## Cu2CdSiSeTe3 (space group Cm)
HISS results
calculated band gap: 1.67 eV

## SnSi5C6 (space group P3m1, trigonal), -2.4% (0001) biaxial strain, out-of-plane dimension fixed
HSE06 results
calculated band gap: 1.28 eV

## CdNa2Cl4 (space group Cmmm, orthorhombic)
HSE06 results
calculated band gap: 5.36 eV

## MnLa2O2 (space group I4/mmm, tetragonal)
r2SCAN+SOC results
remark: not the ground state
calculated band gap: 0.00 eV

## Zn3Mg3S2Te3Se (space group Cm, monoclinic)
HSE06 results
calculated band gap: 2.39 eV

## AuGaSr2N (space group P4/mmm, tetragonal)
r2SCAN results
calculated band gap: 0.00 eV

## ordered Hf0.5Zr0.5O2 (space group Cmmm, orthorhombic), at a pressure of 9 GPa
HSE06 results
calculated band gap: 5.34 eV

## TaW3B4 (space group Pmm2)
HISS results
calculated band gap: 0.00 eV

## CuLi4NCl2 (space group Immm, orthorhombic)
HSE06 results
calculated band gap: 2.53 eV

## TiZr2Te6 (space group C2/m, monoclinic)
LDA results
calculated band gap: 0.00 eV

## CaNbNO2 (space group I4cm), on the lattice of SrNbNO2
r2SCAN results
calculated band gap: 1.91 eV
experimental value: unstrained CaNbNO2 (alloy, Pnma): band gap = 2.0 eV

## Ga2InSb3 (space group Cmc21, orthorhombic)
HSE06 results
calculated band gap: 0.49 eV

## AuAgCs2Te2 (space group P-6m2, hexagonal)
HSE06 results
calculated band gap: 0.29 eV

## TiHf3CN3 (space group P3m1, trigonal)
PBEsol results
calculated band gap: 0.00 eV

## NiPdCaP2 (space group I-4m2, tetragonal), +3.6% [001] uniaxial strain
PBEsol results
calculated band gap: 0.00 eV

## Ga2FeTe4 (space group P-42m, tetragonal), -3.6% [001] uniaxial strain
TM results
remark: not the ground state
calculated band gap: 0.00 eV

## Be3CdS3Se (space group Pmm2, orthorhombic)
DD-RSH-CAM results
calculated band gap: 4.12 eV

## Mg2CaSb2 (space group P-3m1, trigonal), at a pressure of 6 GPa
HSE06@PBE results
calculated band gap: 1.08 eV

## SiS2 (space group P3221)
r2SCAN+D4 results
calculated band gap: 2.81 eV

## LiNa2BN2 (space group I4/mmm)
DD-r2SCANH results
calculated band gap: 3.56 eV

## AgPt2Pd2La (space group Imm2, orthorhombic), at the lattice parameters of SrPd2Pt2Ag
HSE06 results
calculated band gap: 0.00 eV

## Ga2CuLiSe4 (space group I-42m, tetragonal), -0.5% [100] uniaxial strain
DSH results
calculated band gap: 2.16 eV

## Ga6AlP5As2 (space group R3m)
HSE12 results
calculated band gap: 2.28 eV

## BZO (BaZrO3) (space group R-3, rhombohedral)
HSE06 results
calculated band gap: 5.88 eV
experimental value: BaZrO3 (cubic perovskite, Pm-3m): band gap = 4.8 eV (powder, UV-visible spectroscopy)

## RuIrSr4 (space group P4/mmm, tetragonal)
LDA results
calculated band gap: 0.00 eV

## ordered TlGaS0.5Se1.5 (space group R3m, rhombohedral)
HSE06+D3(BJ) results
calculated band gap: 0.71 eV

## germanium ditelluride (GeTe2) (space group Fdd2, orthorhombic), +3% (001) biaxial strain, out-of-plane dimension fixed
WC results
calculated band gap: 0.64 eV
experimental value: GeTe2 (phase not stated): optical gap = 0.84 eV (film, annealed at 80 °C, partly crystallised, Tauc plot)

## RhPt2Ni (space group P4/mmm, tetragonal)
HSE06 results
calculated band gap: 0.00 eV

## ordered Sn0.5Ge0.5AsSe (space group Pnna, orthorhombic)
LDA results
calculated band gap: 1.10 eV

## ordered CsNbTe0.5S0.5Se2 (space group P1, triclinic)
HSE06 results
remark: doubtful
calculated band gap: 0.76 eV

## Ga2Al4N3P3 (space group Cm, monoclinic)
HSE06+D3(BJ) results
calculated band gap: 0.00 eV

## HfTi3C2N2 (space group I4/mmm)
HISS results
calculated band gap: 0.00 eV